DFT results

Calculations on rhombohedral Sc2SrSnO6 [R3] with SevenNet-0 (machine-learned potential) yield a cell volume per atom of 13.3 Å³ per atom.
Calculations on Hf2ZrIr6Pt3 [C2/m] with DFT (r2SCAN) yield a N(E) within ~0.4 eV of E_F of 0.472 states/eV per atom, a largest normal-mode wavenumber at the simulation cell's Brillouin-zone center of 214.3 cm⁻¹ and a mixing energy relative to ZrIr2Pt and HfIr2Pt in the P4/mmm structure of 0.524 meV atom⁻¹.
With r2SCAN+D3(BJ), we obtain for tetragonal La4SnS3 [I4/mmm] a heat of formation of -2.09 eV/atom.
Calculations on L12 Ni3Ge [Pm-3m] (-4.5% biaxial strain in the (111) plane, other dimensions held) with MS-PBEl (remark: doubtful: the average over energy may be far from the value at the Fermi level itself, and can even change the other way) yield a N(E) within ~0.2 eV of E_F of 0.523 states/eV per atom.
With DFT (PBEsol), we obtain for triclinic In4S2Te3Se [P1] ((010) in-plane biaxial strain of +1%) a ΔE vs. the undeformed cell of 0.681 meV atom⁻¹ and an average of the two in-plane principal stresses (tension taken as positive) of 0.345 GPa.
With DFT (PBEsol), we obtain for LaPdP [F-43m] (remark: doubtful) an average ε_∞ of 15.91 and a directionally averaged long-wavelength refractive index of 3.988.
With BLYP, we obtain for tetragonal CsRb2KS2 [P-4m2] a VRH shear modulus G of 6.15 GPa, a Hill Young's modulus E_H of 16.06 GPa, an elastic constant C11 of 21.61 GPa, an elastic constant C12 of 12.63 GPa, an elastic constant C13 of 7.30 GPa and an elastic constant C33 of 26.69 GPa.
With DD-r2SCANH, we obtain for trigonal LiYTe2 [P3m1] a calculated E_g^dir of 3.189 eV.
With PET-OMAD-S+D3(BJ) (machine-learned potential), we obtain for hexagonal Sr3BAsO3 [P63/mmc] an elastic constant C44 of 33.51 GPa, a Poisson's ratio (Hill) of 0.219, a longitudinal sound velocity v_l (polycrystalline) of 5.124 km s⁻¹, an isotropic aggregate V_S of 3.072 km s⁻¹ and a θ_D from the mean sound velocity of 382.8 K.
Calculations on rhombohedral Ti3Mo3Sb2 [R32] with DFT (PBEsol) yield an elastic constant C33 of 297.5 GPa, an elastic constant C44 of 102.4 GPa, a Poisson's ratio (Hill) of 0.290, a longitudinal sound velocity v_l (polycrystalline) of 6.009 km s⁻¹, an isotropic aggregate V_S of 3.265 km s⁻¹ and a θ_D from the mean sound velocity of 427.8 K.
With B3LYP, we obtain for monoclinic Cs2Al2As2S [C2/m] (at 8 GPa) a lowest zone-centre optic mode frequency (negative when imaginary) of 62.64 cm⁻¹.
With r2SCAN+rVV10, we obtain for SiC [P-6m2] a cell volume per atom of 14.0 Å³ per atom. In experiments on SiC (R3m), the volume is 10.36 Å³/atom (diffraction).
Calculations on tetragonal Si2CGe [I-42d] (biaxially strained by -2.25% in the (001) plane, cell otherwise fixed) with hybrid DFT (HSE06) yield a calculated E_g^dir of 1.256 eV.
Calculations on monoclinic V3GaO8 [Cm] (-3.6% [010] uniaxial strain) with optB88-vdW yield a net spin moment of 0.17 μ_B/atom.
Calculations on PdPtSn2S8 [P-1] with r2SCAN+rVV10 yield a m_h* (harmonic average over directions) of 0.653 m_0.
Calculations on cubic MgScNi4 [F-43m] with MACE-MPA-0 (machine-learned potential) yield a bulk modulus of 130 GPa.
With DFT (PBEsol), we obtain for A15 niobium-three-tin [Pm-3n] (-1.6% [001] uniaxial strain) a cell volume per atom of 18.1 Å³ per atom. In the lab, unstrained Nb3Sn (Pm-3n) shows a volume of 18.49 Å³/atom (diffraction).
Calculations on Sr4SSe3 [Pmmm] with hybrid DFT (HSE06) yield a calculated energy gap of 3.14 eV.
Calculations on tetragonal ZnAg2TiS4 [I-4] with MACE-MPA-0 (machine-learned potential) yield a cell volume per atom of 22.7 Å³ per atom.
Calculations on alpha′-Ag3In [Pm-3m] (sheared by +1.8% between the [110] and [001] axes) with DFT (r2SCAN) yield a lowest zone-centre optic mode frequency (negative when imaginary) of 88.63 cm⁻¹.
With DFT (r2SCAN), we obtain for tetragonal YZrPb [P4/nmm] a cell volume per atom of 26.9 Å³ per atom.
Calculations on PdNi2In [P4/mmm] with hybrid DFT (HSE06) (remark: doubtful: it relaxed to a cell whose proportions differ from the given one's by over 8%) yield a calculated energy gap of 0.00 eV.
Calculations on tetragonal Al3PAs2 [I-4m2] with DFT (PBEsol) (remark: doubtful) yield a m_e* of 0.32 m_0.
With DFT (PBEsol), we obtain for tetragonal BaCa3S4 [P4/mmm] a cell volume per atom of 25.1 Å³ per atom.
With PET-OMat-S (machine-learned potential), we obtain for tetragonal MoRh [P4/mmm] a heat of formation of -0.18 eV/atom.
Calculations on cubic Rh2CuAl [Fm-3m] with revTPSS yield a heat of formation of -0.53 eV/atom.
With SevenNet-l3i5 (machine-learned potential), we obtain for LaYCN2O2 [P3m1] (at 10 GPa) (remark: without LO-TO splitting) an ω_max(Γ) of 2249 cm⁻¹.
Calculations on tetragonal Cs2PbCl2At2 [I4/mmm] (at 3 GPa) with rSCAN yield a cell volume per atom of 39.5 Å³ per atom.
With MACE-MPA-0 (machine-learned potential), we obtain for cubic MgIrPtZn [F-43m] a VRH shear modulus G of 54.67 GPa, a Hill Young's modulus E_H of 147.4 GPa, an elastic constant C11 of 189.2 GPa, an elastic constant C12 of 148.7 GPa, an elastic constant C44 of 103.5 GPa and a Poisson's ratio (Hill) of 0.348.
Calculations on stannite Cu2CdSiTe4 [I-42m] with BEEF-vdW yield a heat of formation of -0.17 eV/atom.
With DFT (PBEsol), we obtain for orthorhombic Co2ZnPb [Immm] a net spin moment of 0.16 μ_B/atom.
Calculations on Pd3Ge [I4/mcm] with r2SCAN+SOC yield a N(E) within ~0.4 eV of E_F of 0.309 states/eV per atom.